[SevenNet-l3i5 (machine-learned potential)] NbAgO2S in Ima2, #46: compression modulus = 58 GPa
[DFT-LDA] ordered Si0.5Ge2.5N4 in Pm, #6, ε_biax = +1% in the (001) plane: mean biaxial stress (tension positive) = 3.696 GPa
[PET-OMAD-S (machine-learned potential)] titanium silicide TiSi in Cmmm, #65, +3.38% shear, axes [010] and [001]: lowest Γ-point phonon frequency excluding acoustic modes (imaginary reported as negative) = 188.4 cm^-1
[PBE+D3(BJ)] ordered Sb2S1.5Se0.5Te, two-dimensional structure, in-plane uniaxial ε = +2.4%, ⊥ shortest lattice translation (remark: doubtful): IP = 5.11 eV
[MACE-MPA-0 (machine-learned potential)] lithium silver selenide LiAgSe in F-43m, #216: E_form = -0.67 eV per atom
[DFT (PBE)] rubidium carbide RbC8 in Fddd, #70, -2.25% axial strain along [010] at fixed cross-section: elastic strain energy = 12.86 meV per atom, axial stress under uniaxial loading (tensile positive) = -13.62 GPa
[PW91] ReMo2S3Se3, two-dimensional structure, +1% in-plane biaxial strain (remark: doubtful): workfunction = 4.11 eV
[HSE06 hybrid DFT] Sn2SbTaO6 in Amm2, #38: theoretical Eg (direct) = 1.995 eV
[DFT (PBEsol)] ordered Cd0.5Zn0.5S in P3m1, #156: CBM effective mass = 0.14 m0
[r2SCAN meta-GGA] La-Mg-Pb compound La2MgPb in P6_3/mmc, #194: N(E) within ~0.2 eV of EF = 0.700 states/eV per atom
[PBE+D3(BJ)] sodium gold telluride NaAuTe in P6_3/mmc, #194: average volume per atom = 25.1 A^3/atom [expt.: volume 25.54 Å³/atom (diffraction)]
[DFT (PBE)] La3LuO6 in Pm: direction-averaged hole mass mh (harmonic mean) = 2.140 m0
[DFT (PBE)] lutetium aluminum niobium oxide Lu4AlNbO10 in Cc, #9: E_form = -3.19 eV per atom
[DFT (PBEsol)] calcium zinc nitride Ca2ZnN2 in I4/mmm, #139: lowest Γ-point phonon frequency excluding acoustic modes (imaginary reported as negative) = 163.1 cm^-1
[revTPSS] Zr-Cu-Pb compound ZrCuPb2 in P4/nmm, #129: N(E) within ~0.2 eV of EF = 0.494 states/eV per atom
[DFT (PBEsol)] Na-Pd compound NaPd3 in I4/mmm, #139: lattice parameter along the a axis = 3.940 Å, c = 7.913 Å, density = 9.250 g/cm3, average distance from each atom to its closest neighbor = 2.786 Å, shortest Pd nearest-neighbour distance = 2.786 Å, d_max from Pd to its first coordination shell = 2.792 Å
[optB88-vdW] ordered In0.5Ga0.5Se in P3m1, #156, ε_biax = +1.5% in the (0001) plane (remark: doubtful: the gap is so narrow that the bands may be inverted): CBM effective mass = 0.07 m0
[RPBE] La-Rh-Li compound La2Rh2Li in P4/mbm, #127: lowest Γ-point phonon frequency excluding acoustic modes (imaginary reported as negative) = 32.61 cm^-1
[optB88-vdW] cesium niobium fluoride CsNbF6 in R-3, #148, ε_[0001] = -1%, uniaxial: average volume per atom = 17.2 A^3/atom [expt.: unstrained CsNbF6 (R-3): volume 18.22 Å³/atom (diffraction)]
[DFT (PBEsol)] La3LiAu2O6 in C2/m: E_form = -2.43 eV per atom
[DFT (PBEsol)] ordered SnTe0.75Se0.25 in R3m, #160: arithmetic mean of the Voigt and Reuss shear moduli = 23.85 GPa, isotropic Young's modulus in the Voigt–Reuss–Hill (VRH) scheme = 59.55 GPa, single-crystal elastic constant C11 = 73.93 GPa, single-crystal elastic constant C12 = 18.63 GPa, single-crystal elastic constant C13 = 30.28 GPa, single-crystal elastic constant C33 = 50.90 GPa
[GFN1-xTB (tight binding)] SbB7N8 in Amm2, #38: average volume per atom = 10.4 A^3/atom
[rev-vdW-DF2] rhombohedral graphite (C) in R-3m, started as R-3m (form 2): average volume per atom = 8.7 A^3/atom [expt.: volume 8.74 Å³/atom (diffraction)]
[r2SCAN meta-GGA] Pd-Ag-Sn compound Pd3Ag3Sn2 in Pmm2, #25, ε_biax = -2.4% in the (100) plane: N(E) within ~0.2 eV of EF = 0.362 states/eV per atom, mean biaxial stress (tension positive) = -4.762 GPa